r²SCAN+SOC predicts that Hg_{Zn} in Nb3Zn (space group Pm-3n, no. 223) (1 in 8) has a substitution energy of 0.1 eV. PBEsol gives Zn_{Fe} in L12 Fe3Ga (1 in 24) a density of states within about 0.4 eV of the Fermi level of 0.645 states/eV per atom, a spin polarisation near the Fermi level of -29.19 %, a net spin moment of the cell of 51.72 μB and a largest spin moment on one atom of 2.348 μB. mBEEF predicts that Li3TaO4(010) (space group C2/m, no. 12) (4.6 Å film) has an electron affinity of 4.9 eV. r2SCAN predicts that neutral As_{i} in In3GaAs4 (space group P-4m2, no. 115) (32-atom cell, from the pure elements) has a defect formation energy of 2.9 eV. PBEsol+DMFT predicts that Ag_{Pd} in SrPdPO5 (space group C2/c, no. 15) (1 in 4) has a largest lasting moment of a d shell in the paramagnet of 0.956 μB and a largest instantaneous moment of a d shell of 1.287 μB. r2SCAN gives neutral V_{Sr} in Sr2CuF6 (space group Cmce, no. 64) (36-atom cell, from the pure elements) (remark: doubtful: it includes the strain energy of another functional's geometry) a defect formation energy of 12.5 eV. vdW-DF3-opt2 predicts that Ti2CrRh(110) (space group P4/mmm, no. 123) (4.2 Å film) has a density of states within about 0.2 eV of the Fermi level of 1.485 states/eV per atom. GW (G0W0@HSE06) predicts that neutral V_{H} (site 1 of 2) in α-CaB2H8 (space group Fddd, no. 70) (44-atom cell) (remark: doubtful) has a calculated widest gap near the Fermi level of 4.366 eV. r2SCAN gives Pb_{Ga} (next to 1 In, 2 S and 1 Se) in a sheet of In3Ga3SSe5 (1 in 9) a lattice constant a of 3.927 Å, a lattice constant b of 20.26 Å, a height between the outermost atoms of 5.728 Å, a mean distance from the doped site to its 4 nearest neighbours of 2.816 Å and a change in area per atom of 2.171 %. r2SCAN predicts that S_{O} in La3GaO (space group R-3m, no. 166) (1 in 7) has a density of states within about 0.4 eV of the Fermi level of 0.671 states/eV per atom. r2SCAN predicts that Ti3C2O(010) (space group C2/m, no. 12) (9.1 Å film) has a density of states within about 0.2 eV of the Fermi level of 0.464 states/eV per atom. LDA gives neutral Va_{V} (next to 5 C and 1 N) in Ti4V2C3N3 (space group P4mm, no. 99) (48-atom cell, from the pure elements) (remark: doubtful: it includes the strain energy of another functional's geometry) a defect formation energy of 5.6 eV. PBEsol+SOC gives a (010) film of Y2CuTe (about 11 Å thick (on the ordered crystal's own axes), with Se for the outermost Te) a work function of 3.3 eV. r2SCAN predicts that the (0001) surface of VCo3 (space group R-3m) (8.0 Å film) (remark: doubtful) has a mean distance to the nearest neighbour of 2.428 Å, a distance between the film's outermost nuclei of 6.053 Å and a shortest distance between two atoms of 2.421 Å. r2SCAN predicts that Yb2Au2Pb (space group P4/mbm, no. 127) has a lattice constant a of 8.009 Å and a lattice constant c of 3.763 Å. r2SCAN gives LaAg3Sb2 (space group P-3m1, no. 164) a lattice constant a of 4.685 Å and a lattice constant c of 7.551 Å. PBEsol gives Ir_{Ag} in Ag2O3 (space group Fdd2, no. 43) (1 in 12) a calculated gap between filled and empty levels of 0.138 eV. PBEsol gives CaPd4In2(100) (space group P42/mnm, no. 136) (3.9 Å film) a surface energy of 1.3 J/m². PBEsol predicts that Hf6C5O (space group C2/m, no. 12) has a lowest optical phonon at the zone centre (negative if imaginary) of 127.8 cm⁻¹. PET-OMat-S (machine-learned potential) predicts that neutral V_{As} in Cu5SnAs (space group P4/mmm, no. 123) (28-atom cell, from the pure elements) has a defect formation energy of 1.3 eV. PBEsol gives YHfCoAs2 (space group P63mc, no. 186) an elastic constant C44 of 86.10 GPa, a Poisson's ratio (Hill average) of 0.250, a longitudinal speed of sound in a polycrystal of 5.064 km/s, a transverse speed of sound in a polycrystal of 2.924 km/s and an elastic Debye temperature of 367.4 K. r2SCAN gives neutral V_{Fe} in Ba3Fe3Si2TaO14 (space group P321, no. 150) (46-atom cell, from the pure elements) (remark: not the ground state; doubtful: two programs disagree under PBEsol) a defect formation energy of 6.8 eV. HSE06 predicts that Al8Si(101) (space group I4/mmm, no. 139) (3.6 Å film) (remark: doubtful) has a density of states within about 0.2 eV of the Fermi level of 0.606 states/eV per atom. PBEsol gives neutral O_{i} in BaPtBiO6 (space group P312, no. 149) (27-atom cell) a density of states within about 0.4 eV of the Fermi level of 0.566 states/eV per atom. r2SCAN gives V2Mo2C3(001) (space group C2/m, no. 12) (15.2 Å film) a work function of 3.6 eV. PBEsol predicts that CoS2Cl2 (space group C2/m, no. 12) has a calculated smallest direct gap of 0.622 eV. v2-sregTM gives V6Nb (space group R-3, no. 148) a calculated band gap of 0.0 eV. PET-OMat-S (machine-learned potential) predicts that Zn_{Nb} in cubic perovskite BaNbO3 (space group Pm-3m, no. 221) (1 in 8) has a substitution energy of 1.6 eV. PBEsol gives a (11-20) film of Ta2Nb2C3 (about 8 Å thick (on the ordered crystal's own axes), with V for the outermost Ta) a density of states within about 0.2 eV of the Fermi level of 0.621 states/eV per atom, a spin polarisation near the Fermi level of 2.78 % and a largest spin moment on one atom of 0.329 μB. rev-vdW-DF2 gives In_{Sn} (next to 3 Ge and 1 Si) in SnGe4Si (space group Pm, no. 6) (1 in 4) a density of states within about 0.4 eV of the Fermi level of 0.128 states/eV per atom. LDA predicts that Ba2IrCuO6 (space group I4/m, no. 87) (remark: doubtful) has a density of states within about 0.4 eV of the Fermi level of 0.827 states/eV per atom and a largest spin moment on one atom of 0.000 μB. r²SCAN+SOC gives chalcopyrite CuInS2 (space group I-42d, no. 122) an energy of formation of -0.7 eV per atom. Measurements on CuInS2 (I-42d) find a formation enthalpy of -222 kJ/mol (give or take 0.034, from 902 to 1,110 K, by Knudsen-cell mass spectrometry).